ZnMoO4 [P21/c], (010) surface, 10.2 Å film; r2SCAN; computed minimum direct energy gap: 4.129 eV [observed: bulk ZnMoO4 (P2/c): band gap 3.17 eV (powder, diffuse reflectance)]
tetragonal strontium hafnate [I4/mcm]; TASK; computed largest energy gap near the Fermi level: 5.501 eV; computed HOMO-LUMO gap: 5.501 eV [observed: SrHfO3 (cubic perovskite, Pm-3m): band gap 6.1 eV]
monoclinic ferric arsenate, cobalt-on-iron substitution, 1 of 8 replaced; HSE06 (remark: not the ground state); computed largest energy gap near the Fermi level: 3.022 eV; computed HOMO-LUMO gap: 3.022 eV; net magnetic moment of the simulation cell (spin only): 39 μ_B; largest on-site spin moment: 4.096 μ_B
IrPtNi₃Al₅ intermetallic [P4mm], (110)-oriented surface, 6.2 Å thick film; PBEsol; E_surf: 1.77 J m-2
hafnium cobalt silicide (HfCoSi) [P4/nmm], (100)-oriented surface, 9.2 Å thick film; BEEF-vdW (remark: doubtful: it includes the strain energy of another functional's geometry); E_surf: 2.59 J m-2
ordered Li₂PbSn₀.₅Ge₀.₅S₂Se₂ [P2]; AM05 (remark: doubtful: it includes the strain energy of another functional's geometry); Li₂PbSnS₂Se₂–Li₂PbGeS₂Se₂ mixing energy (P2 endmembers as reference): 3.745 meV per atom
Al₂CuNiIr₂Zr₂ [P-4m2], hafnium-on-zirconium substitution, 12.5% Hf doping; PBEsol; density of states within about 0.4 eV of the Fermi energy: 0.624 states/eV per atom
Y4BiTe3 [I4/mmm], (100) surface, 15.3 Å film; HSE06; density of states within about 0.2 eV of the Fermi energy: 0.397 states/eV per atom
Mg7Pd2Ag [P3m1]; optPBE-vdW; density of states within about 0.2 eV of the Fermi energy: 0.411 states/eV per atom
D024 Pd₃Zr, (0001)-oriented surface, 11.5 Å thick film; WC; density of states within about 0.2 eV of the Fermi energy: 0.211 states/eV per atom
Ni₂Ca₂OF₁₁ [P1], well-separated dopants; HSE06; computed largest energy gap near the Fermi level: 3.119 eV; computed HOMO-LUMO gap: 3.119 eV; net magnetic moment of the simulation cell (spin only): 2 μ_B; largest on-site spin moment: 0.934 μ_B; pair binding energy (negative = bound): 0.002 eV
La₈CuSn₂ intermetallic [P-1], (010)-oriented surface, 6.4 Å thick film; PBEsol; workfunction: 3.22 eV
titanium iridium germanide (Ti₆IrGe₂) [P-62m], neutral interstitial oxygen atom, supercell size: 27 atoms; HSE06; density of states within about 0.4 eV of the Fermi energy: 0.620 states/eV per atom
potassium manganese fluoride [I4/mcm], gallium-on-manganese substitution, 1 of 8 replaced; PBEsol+DMFT; maximum PM-phase persistent d-shell moment: 4.911 μ_B; highest instantaneous on-site magnetic moment of the d electrons: 4.920 μ_B
MgLaPd₂ intermetallic [R-3m], (11-20)-oriented surface, 9.0 Å thick film; HISS (remark: doubtful: it includes the strain energy of another functional's geometry); E_surf: 1.09 J m-2
Sc₂CS [P6₃/mmc], arsenic-on-sulfur substitution, 1 of 8 replaced; HSE06; ΔE_sub: 3.01 eV